Calculated properties

crystal & space group & case & experiment & method & calculated bandgap energy [eV] \\
\hline
AuPt$_4$ & C2/m, #12 & - & - & HISS & 0.00 \\
BeCdO2 & I-42d & (110) surface, 6.5 Å film & - & HSE03 & 2.96 \\
NiMnSrAs$_2$ & I-4m2, #119 & (100) surface plane, t$_{film}$ = 4.0 Å & - & PBEsol & 0.00 \\
Ga$_4$NiRu$_2$La & R-3m, #166 & (10-10) surface plane, t$_{film}$ = 3.6 Å & - & HSE12s & 0.00 \\
Rh$_2$YAs$_2$ & P4/nmm, #129 & (100) surface plane, t$_{film}$ = 6.2 Å & - & r2SCAN+SOC & 0.00 \\
In$_2$Hf & Cmmm, #65 & (010) surface plane, t$_{film}$ = 20.2 Å & - & r2SCAN & 0.00 \\
Y$_2$SrO$_4$ & Cmcm, #63 & - & Y2SrO4 (Pnma): band gap = 6.1 eV (vacuum-ultraviolet reflectance) & HSE06 & 4.65 \\
AuKTe$_2$ & P4/mbm, #127 & (100) surface plane, t$_{film}$ = 16.1 Å & - & HSE06 & 1.42 \\